Hf2ZrTiO8 (Cmmm) was studied in PBEsol, where its volume per atom equals 12 Å³/atom.
Within rev-vdW-DF2, K2NiF4-type calcium orthosilicate (ε_biax = +2% in the (100) plane) is found to have a volume per atom of 11 Å³/atom. As measured, unstrained Ca2SiO4 (P21/c) has a volume of 12.37 Å³/atom (diffraction).
YSc5WO12 (P1) (ε_biax = -2% in the (001) plane) was studied in PBEsol, where its volume per atom equals 11 Å³/atom.
CuNb2S5O (P1) was studied in HSE12s, where its volume per atom equals 21 Å³/atom.
Within PET-OMAD-S (machine-learned potential), Hg5S3Te2 (R3m) is found to have a volume per atom of 29 Å³/atom.
Within PBEsol, Ba4SiGeS4Se4 (Pm) is found to have a volume per atom of 28 Å³/atom.
Within HSE06, TiNbWAl (I4/mmm) is found to have a volume per atom of 16 Å³/atom.
Within r2SCAN+D3(BJ), Ca2YS3 (P-3m1) is found to have a volume per atom of 22 Å³/atom.
ScTiCo2 (I4/mmm) was studied in r²SCAN (remark: doubtful), where its volume per atom equals 14 Å³/atom.
SnSi6C (P-42m) (ε_biax = -2.4% in the (001) plane) was studied in SCAN+rVV10, where its volume per atom equals 18 Å³/atom.
Within HSE03, Ti2TaSn (Cmcm) is found to have a volume per atom of 18 Å³/atom.
Within PBEsol+D3(BJ), CsNaHgSe2 (I-4m2) is found to have a volume per atom of 28 Å³/atom.